Calculated properties

r2SCAN+D4 run on (P4S4)(NH3)2 [#1] finished: calculated electronic band gap = 2.5 eV
DFT-r2SCAN run on Ti2Ge3O10 [#1] finished: calculated electronic band gap = 2.1 eV
DFT-PBE run on Cs4TlIBr4 [P-1] finished: calculated electronic band gap = 4.0 eV
DFT-HSE06 run on LaPaO4 [I41/amd] finished: calculated electronic band gap = 4.5 eV
DD-r2SCANH with spin-orbit coupling run on Cs3Sc2Br9 [P-3m1] finished: calculated electronic band gap = 5.3 eV
r2SCAN+rVV10 run on Li2Cu3Mn5Te10 [#3] finished: calculated electronic band gap = 0.0 eV
DFT-HSE06 run on OsSb2Te [#2] finished: calculated electronic band gap = 0.8 eV
DFT-HSE06 run on Be2SeS [Pna21] finished: calculated electronic band gap = 4.3 eV
DD-r2SCANH run on half-Heusler LiMgP [F-43m] finished: calculated electronic band gap = 2.6 eV; vs observed: band gap = 2.3 eV (cubic MgAgAs type (C1b, half-Heusler), powder, 300 K, UV-Vis diffuse reflectance)
GW (G0W0@r2SCAN) run on Rb3LaF6 [R3] finished: calculated electronic band gap = 9.9 eV
DFT-HSE06 run on CsSnI3 [#62] finished: calculated electronic band gap = 1.1 eV
r2SCANh run on Li3B13N14 [P1] finished: calculated electronic band gap = 3.9 eV